First-principles data

AuZr5N3 (space group P4/mmm) by DFT (PBE) => formation energy -1.30 eV/atom
orthorhombic InNi2La2 (space group No. 65) by DFT (PBE) => formation energy -0.46 eV/atom
1% ZnSe-alloyed ZnTe grown at T = 1000 °C and anion share 0.22 with doping levels of 10^19.85 cm⁻³ (P) and 10^16 cm⁻³ (Cl) by VASP (PBEsol) => log10 of the holes per cm³ 19.85, acceptor level 0.0453 eV, log10 of the solubility per cm³ 20.33, supersaturation -0.275 eV
Ba2FeCrO8 (space group P21/m), neutral O vacancy by r2SCAN+U => change of the net moment by a vacancy 0.00 μB
BaAg2Cl4 (space group I422) by r2SCAN meta-GGA => magnetic moment 0.00 μB/atom
rhombohedral Ta5B12 (space group No. 166), treated as non-magnetic by r2SCAN meta-GGA => density 10.78 g/cm³, cohesive energy 7.42 eV/atom, states at Fermi level 0.121 per eV per atom
cubic ZnSc3O (space group No. 221) by r2SCAN meta-GGA => formation energy -1.52 eV/atom
tetragonal Mo3P (space group No. 121) by DFT (PBE) => volume 14.6 Å³/atom [experimental value: volume 14.46 Å³/atom (173 K, diffraction)]
tetragonal Pt2ErSi2 (space group No. 139), (101) slab by r2SCAN meta-GGA => surface energy 1.44 J/m2
cubic SnCuCoTi (space group No. 216), (111) slab by r2SCAN meta-GGA (remark: may be polar) => surface energy 1.67 J/m2
NiPtO4 (space group P2/c) by r2SCAN+rVV10 => magnetic moment 0.00 μB/atom
trigonal RbYS2O8 (space group No. 164) by r2SCAN meta-GGA => volume 17.2 Å³/atom